Relaxed structures from a DFT study of Cd on Cu's site in Cu2O (Pn-3m)

They can include metastable forms and reference structures, such as a clean host or a free molecule. Learned potentials proposed many of the starting structures, and made any amorphous part.

A periodic cell (CdCu35O18, charge -1), relaxed in r2SCAN:
54
Lattice="0 -4.2466 -8.4931 -8.4931 0 4.2466 -4.2466 8.4931 0" pbc="T T T"
Cd -0.506 -3.964 -8.302
O -3.206 1.081 -7.373
Cu -2.121 -0.004 -6.356
Cu -4.461 -1.965 -6.322
Cu -4.318 2.12 -6.342
Cu -6.595 4.288 -6.259
O -0.982 -1.092 -5.409
O -5.415 -0.792 -5.306
O -9.663 3.237 -5.289
O -5.404 3.205 -5.323
Cu -2.008 -2.161 -4.316
Cu -4.223 4.178 -4.321
Cu -8.509 4.251 -4.27
Cu -6.192 -2.009 -4.171
Cu -8.541 0.045 -4.224
Cu -4.274 0.137 -4.216
Cu -2.139 2.047 -4.15
Cu -10.616 2.109 -4.198
Cu -6.408 2.152 -4.225
O -7.339 5.265 -3.273
O -7.405 1.034 -3.177
O -7.076 -3.157 -3.088
O -3.182 1.028 -3.048
Cu -4.154 6.153 -2.36
Cu -4.125 -2.132 -2.202
Cu -2.09 -0.223 -2.246
Cu -6.301 -0.013 -2.152
Cu -6.321 4.205 -2.168
Cu -8.217 -2.077 -2.097
Cu -8.464 2.033 -2.077
Cu -10.344 4.216 -2.064
Cu -4.258 2.086 -2.01
O -5.244 7.118 -1.311
O -5.159 -1.034 -1.143
O -9.5 3.028 -0.954
O -5.339 3.174 -0.999
Cu -6.378 6.221 -0.189
Cu -10.465 6.348 -0.142
Cu -8.539 0.012 -0.021
Cu -8.514 4.21 0.045
Cu -4.352 0.081 0.061
Cu -6.455 2.155 0.056
Cu -2.381 2.269 0.098
Cu -4.263 4.25 0.056
O -11.495 5.198 0.841
O -7.551 5.448 1
O -7.556 1.106 1.091
O -3.419 1.165 1.201
Cu -6.444 0.05 2.107
Cu -10.58 4.246 2.1
Cu -6.51 4.436 2.111
Cu -8.595 6.488 2.097
Cu -8.616 2.174 2.166
O -9.655 3.221 3.286
